| Formula | Space group | measured | Method | Calculated minimum direct band gap [eV] |
|---|---|---|---|---|
| delta-GaSe | P63mc | GaSe (P63mc): band gap = 3.5 eV (film, 1 layer, 77 K, scanning tunnelling spectroscopy) | GAM | 1.099 |